Simulation summary

monoclinic Sc2ZnSiO6 (P2_1/c), strained +2.25% in shear between [100] and [010]; DFT-PBEsol; mean electron effective mass: 2.11 electron masses
perovskite CsCdF3, (001) biaxial strain, ε = -2%; DFT-PBEsol; mean electron effective mass: 0.40 electron masses
matlockite-type BiOBr; CHGNet 0.3.0+D3(BJ) (machine-learned potential); bulk modulus: 28 GPa
Cu (Fm-3m); DFT-PBE; density of states within about 0.2 eV of the Fermi level: 0.307 states/eV per atom; mean Fermi velocity: 10.77 10⁵ m/s; shear modulus (Hill average): 51.71 GPa; Young's modulus (Hill average): 138.4 GPa; elastic constant C11: 178.2 GPa; elastic constant C12: 124.5 GPa [measured: shear modulus = 47 GPa (298 K), Young's modulus = 123 GPa (fcc), C11 = 168 GPa (single crystal, 300 K), C12 = 122 GPa (fcc)]
MgCdGa4O8 (F-43m); DFT-PBEsol; bulk modulus: 174 GPa
rhombohedral ordered In0.5GaAl0.5O3 (R3); revPBE+D3(BJ); hole mass (harmonic mean over directions): 1.696 m_e
SnTiS2Se2, free-standing 2D crystal; DFT (LDA) (remark: doubtful); work function: 6.21 eV
tetragonal AlPO4 (I-4); SevenNet-0 (machine-learned potential); volume: 16.2 Å³ per atom [measured: AlPO4 (P3121): volume = 12.89 Å³/atom (diffraction)]
trigonal Ge2V2Te5 (P3m1); r2SCAN+rVV10; net magnetic moment: 0.50 μB per atom
rhombohedral MgInAlO4 (R3m), +2% [1-100] uniaxial strain; DFT-HSE06; computed band gap: 4.25 eV
trigonal Au3Pd4Sn2 (P-3m1); DFT-PBE; computed band gap: 0.00 eV
orthorhombic ordered KTa0.5Nb0.5O3 (Amm2), (001) biaxial strain, ε = -0.75%; DFT-PBEsol; computed band gap: 1.82 eV [measured: unstrained KTa0.5Nb0.5O3 (alloy): band gap = 3.6 eV]